* Ge3Si [P6_3mc], (10-10) surface, slab thickness 10.2 Å, H-passivated: DFT-LDA CBM depth below vacuum 3.81 eV
* LiGaAsI [R3m], (11-20) surface, 12.4 Å thick film: GGA-PBE CBM depth below vacuum 3.93 eV
* BN [P-6m2], 2D slab, 3-layer-thick film: rev-vdW-DF2 CBM depth below vacuum 1.54 eV; vs expt.: BN (cubic, F-43m): electron affinity = -0.3 eV
* MgCd2HgSe4 [Cm], (010) surface, 10.7 Å thick film: WC CBM depth below vacuum 4.45 eV
* PbCdSe2 [R-3m], (11-20) surface, 6.2 Å thick film: HSE06@PBE CBM depth below vacuum 4.17 eV
* SrCl2 [Pnnm], (010) surface, 6.6 Å thick film: GGA-PBEsol CBM depth below vacuum 2.39 eV
* LaVN2F2 [Imma], (110) surface, 8.0 Å thick film: PW91 CBM depth below vacuum 3.83 eV
* SnGeO4 [P21/c], (010) surface, 9.3 Å film: GGA-PBEsol CBM depth below vacuum 6.36 eV
* α-SnO [P4/nmm], 2D slab, layer count 1: PBE+D3(BJ) CBM depth below vacuum 2.36 eV; vs expt.: SnO (P4/nmm): electron affinity = 3.8 eV (printed film about 4 nm thick, UPS)
* ZnGeN2 [R3m], (11-20) surface, 6.4 Å film: GGA-PBE CBM depth below vacuum 4.87 eV
* GeSb2S2Te2 [R3m], sheet, 1 layer: r2SCAN+rVV10 (remark: doubtful) CBM depth below vacuum 4.76 eV
* InTe [R3m], 2D slab, 2-layer-thick film: r2SCAN+D3(BJ) CBM depth below vacuum 3.96 eV
* In2BrI [Amm2], 2D slab, 3-layer-thick film: rVV10 (remark: doubtful) CBM depth below vacuum 3.56 eV
* tetragonal WO3 [P4/ncc], (100) surface, 7.9 Å thick film: DFT-LDA CBM depth below vacuum 6.86 eV; vs expt.: WO3 (P21/c): electron affinity = 6.4 eV
* Bi2O2Se [I4/mmm], (101) surface, 3.7 Å thick film: GGA-PBE CBM depth below vacuum 3.45 eV
* α-NaFeO2-type SrHfN2 [R-3m], (11-20) surface, 8.2 Å thick film: DFT-LDA CBM depth below vacuum 2.45 eV
* SnPtS4 [P2/m], 2D slab, 2-layer-thick film: r2SCAN+rVV10 CBM depth below vacuum 4.97 eV
* Bi2Br2ClI3, 2D slab: LAK (remark: doubtful) CBM depth below vacuum 3.85 eV
* InAs, (110) surface slab, approx. thickness 9 Å, N instead of the outermost As: HSE06@PBE CBM depth below vacuum 5.19 eV
* Sc2TaNbO8 [Immm], (001) surface, 6.8 Å film: revPBE CBM depth below vacuum 3.68 eV
* ZrO2 [Pca21], (100) surface, 5.3 Å film: r²SCAN CBM depth below vacuum 3.43 eV; vs expt.: ZrO2 (phase not stated): electron affinity = 2.5 eV
* YScN2 [P4/mmm], (110) surface, 11.7 Å film: HSE CBM depth below vacuum 2.73 eV
* AlN, (11-20) surface slab, approx. thickness 11 Å, In instead of the outermost Al: HSE06@PBE CBM depth below vacuum 3.68 eV
* 2H-SiC, (10-10) surface, slab thickness 13.4 Å, H-passivated: GGA-PBE CBM depth below vacuum 2.30 eV
* Cs2ZrF6 [P-3m1], (10-10) surface, 16.1 Å thick film: DFT-LDA CBM depth below vacuum 0.74 eV
* TaNbO5 [P2_1/m], (010) surface, 9.6 Å thick film: GGA-PBEsol CBM depth below vacuum 4.15 eV
* Bi3SbS2Te4, 2D slab: HSEsol (remark: doubtful) CBM depth below vacuum 4.38 eV
* ZnHgTe2 [R3m], (11-20) surface, 11.3 Å thick film: PBE+D3(BJ) CBM depth below vacuum 4.21 eV
* alpha-GeSe [Pnma], sheet, 2 layers: rev-vdW-DF2 CBM depth below vacuum 3.73 eV; vs expt.: GeSe (Pnma): electron affinity = 4.27 eV (ionisation energy less the band gap)
* HfZrSSe3 [Pm], 2D slab, layer count 1: HSE06@PBE CBM depth below vacuum 4.73 eV
* beta-Ga2Se3, (010) surface, 12.0 Å thick film: HSE06@PBE CBM depth below vacuum 3.90 eV
* Ta2O5 [Cmmm], (110) surface, 11.1 Å film: GGA-PBEsol CBM depth below vacuum 4.23 eV; vs expt.: Ta2O5 (phase not stated): electron affinity = 3.3 eV